Simulation summary

hexagonal GaPd₂La (101̄0) [P6₃/mmc], 11.4 Å thin film | DFT (LDA) | work function: 3.73 eV
rhombohedral AuMn₂C [R3̄m] | PET-OMat-S (machine-learned potential) | Voigt–Reuss–Hill shear modulus: 58.27 GPa | isotropic Young's modulus in the Voigt–Reuss–Hill (VRH) scheme: 155.4 GPa | single-crystal elastic constant C11: 241.0 GPa | single-crystal elastic constant C12: 105.8 GPa | single-crystal elastic constant C13: 115.6 GPa | single-crystal elastic constant C33: 241.0 GPa
Tl₂Se₅, (010) film, roughly 12 angstroms thick | DFT (r2SCAN) | valence band maximum below the vacuum level: 4.81 eV
hexagonal AlLa₃BeS₇ [P6₃], Ge-on-Al substitution (Ge(Al)), 1 in every 4 substituted | r2SCAN+D3(BJ) | ΔE_sub: 3.10 eV
tetragonal CuNb₂Ti (110) [P4mm], 6.9 Å thin film | hybrid DFT (HSE06) | work function: 4.36 eV
W5MoAl2 [P-4m2] | revTPSS | density of states within about 0.4 eV of the Fermi energy: 0.408 states/eV per atom
V4W5 [I4/mmm] | DFT (LDA) | density of states within about 0.2 eV of the Fermi energy: 0.711 states/eV per atom
Cu2HgGeS2Te2 [Fmm2], Zn substituting for Cu, 1 in 8 | r2SCAN+SOC | density of states within about 0.4 eV of the Fermi energy: 0.148 states/eV per atom
CuSiO3 [Pmma] | HSE06+D3(BJ) (remark: not the ground state; doubtful) | calculated largest energy gap near the Fermi level: 3.826 eV [expt.: CuSiO3 (dehydrated dioptase, R-3): band gap = 3.52 eV (powder, 300 K, UV-VIS reflectance)]
tetragonal NiPdLaGe₂ (100) [P4/nmm], 6.3 Å thin film | DFT-PBEsol | work function: 3.86 eV
tetragonal strontium titanium trioxide [I4/mcm], C-on-O substitution (C(O)) (4-fold site), 1 in every 24 substituted | r2SCAN+D3(BJ) | ΔE_sub: 8.72 eV
hexagonal Al₃Co [P6₃/mmc] | DFT (r2SCAN) | formation energy from the elements: -0.38 eV per atom [expt.: Al3Co (phase not stated): formation enthalpy = -36.4 kcal/mol (298 K)]